Computed values

| Compound | Symmetry | System | measured | Method | Result |
|---|---|---|---|---|---|
| TiNa₂TeO₆ | R3 | -0.8% biaxial strain in the (0001) plane | - | MACE-MPA-0 (machine-learned potential) | E_strain 1.373 meV per atom; average of the two in-plane principal stresses (tension taken as positive) -2.147 GPa |
| SiO2 | P21/c | +0.75% biaxial strain in the (100) plane | unstrained SiO2 (P42/mnm): optical gap = 8.75 eV (single crystal, 290 K, optical absorption threshold) | DFT (LDA) | calculated minimum direct band gap 6.314 eV |